DFT results

Hf₃TiRh₄P₄ [P-43m]
functional: EV93
birefringence (extraordinary less ordinary index): 0.000

RbSrTlCl₆ [P312]
functional: HSE06
calculated smallest direct gap: 3.845 eV

ZrNiCuAl [P-6m2]
functional: SCAN
remark: doubtful: it includes the strain energy of another functional's geometry
formation energy: -0.60 eV per atom

SrAgAuAl₃ [P6₃/mmc]
functional: PBEsol
volume: 19.6 Å³ per atom

Sn2AlTaO6 [R-3]
functional: MACE-MPA-0 (machine-learned potential)
volume: 12.3 Å³ per atom

Ca2ScC3 [Immm]
functional: HSE12
remark: without LO-TO splitting
highest zone-center phonon: 1473 cm⁻¹

InFeF₆ [P-1], -1.5% uniaxial strain along [11-20]
functional: r2SCAN
calculated band gap: 2.74 eV

CrIr₃ [Pm-3m], -0.75% biaxial strain in the (110) plane
functional: PBEsol
remark: without LO-TO splitting
highest zone-center phonon: 196 cm⁻¹

B2 InLa
functional: PBEsol
volume: 29.6 Å³ per atom

Ag₂CdGeSe₄ [I-4]
functional: r2SCAN+D3(BJ)-ATM
electron effective mass: 0.08 electron masses

Zr2Ir3Cd2 [R-3m], +2.4% uniaxial strain along [1-100]
functional: PET-OMat-S (machine-learned potential)
remark: without LO-TO splitting
highest zone-center phonon: 191 cm⁻¹

Pt₃In [Cmmm]
functional: r2SCAN+SOC
volume: 16.3 Å³ per atom
lab value: Pt3In (Pm-3m): volume = 15.86 Å³/atom (diffraction)

BaPtAl₂ [R3m]
functional: PBEsol
volume: 24.8 Å³ per atom

CsRb2Au3P2 [R-3m]
functional: HSE06
electron effective mass: 0.34 electron masses

V2Cu3Zn [P4/mmm]
functional: r2SCAN
density of states within about 0.2 eV of the Fermi level: 0.832 states/eV per atom
Drude plasma energy (mean over directions): 5.764 eV
Drude plasma energy (in the basal plane): 6.499 eV
Drude plasma energy (along c): 3.897 eV
resistivity times mean free path, ρλ (mean over directions): 7.049 10⁻¹⁶ Ω m²
resistivity times mean free path, ρλ (in the basal plane): 5.596 10⁻¹⁶ Ω m²

In₂Al₂GaN₄As [Imm2]
functional: PBEsol
remark: without LO-TO splitting
highest zone-center phonon: 667 cm⁻¹

Y₂PdGe [Amm2]
functional: HSE06
density of states within about 0.2 eV of the Fermi level: 0.355 states/eV per atom
mean Fermi velocity: 4.298 10⁵ m/s

NaCd₂GaSe₂S₂ [Fmm2]
functional: PBEsol
static dielectric constant: 9.4

CSi₄ [C2/m]
functional: r2SCAN
density: 2.634 g/cm³
mean distance to the nearest neighbour: 2.012 Å
lattice constant a: 11.86 Å
lattice constant b: 3.494 Å
lattice constant c: 8.737 Å
β of the conventional cell: 120.0 °

hexagonal ZnTe [P6₃mc]
functional: LDA
volume: 26.6 Å³ per atom
lab value: volume = 27.59 Å³/atom (diffraction)

In2Ga3AlP6 [Pmm2]
functional: PBEsol
bulk modulus: 78 GPa

Ca₅Pd [P-62m]
functional: HSE03
lowest optical phonon at the zone centre (negative if imaginary): -47.18 cm⁻¹

TiTa₂CN₂ [P-3m1]
functional: PBEsol
volume: 10.3 Å³ per atom

GaNbO₄ [I4₁md]
functional: PBEsol
bulk modulus: 212 GPa

BaS3 [Aea2], +1.2% uniaxial strain along [010]
functional: DD-PBE0+SOC
calculated smallest direct gap: 2.653 eV
lab value: BaS3 (P-421m): optical gap = 2.6 eV (give or take 0.1, at room temperature, from a Tauc plot of transmittance, on a polycrystalline film)

ZrIrRhIn [I-4m2]
functional: r2SCAN
formation energy: -0.80 eV per atom

MgScPt₂Ga₂ [P-3m1]
functional: PBEsol
formation energy: -0.88 eV per atom

La2O2Te [I4/mmm]
functional: PBEsol
elastic constant C33: 104.6 GPa
elastic constant C44: 23.56 GPa
Poisson's ratio (Hill average): 0.286
longitudinal speed of sound in a polycrystal: 4.275 km/s
transverse speed of sound in a polycrystal: 2.341 km/s
elastic Debye temperature: 279.1 K

HfCo₂Cu [P4/mmm]
functional: BEEF-vdW
calculated band gap: 0.00 eV

PbHg₂ZnTe₄ [P-4m2]
functional: r2SCAN
hole mass (harmonic mean over directions): 0.644 m_e

KHBr₂ [R-3m], -3.6% uniaxial strain along [1-100]
functional: PBEsol
remark: without LO-TO splitting
highest zone-center phonon: 974 cm⁻¹

V₅Cr [P4/mmm], on the lattice of Ta5Cr
functional: r2SCAN+rVV10
remark: doubtful
magnetic moment: 0.31 μB per atom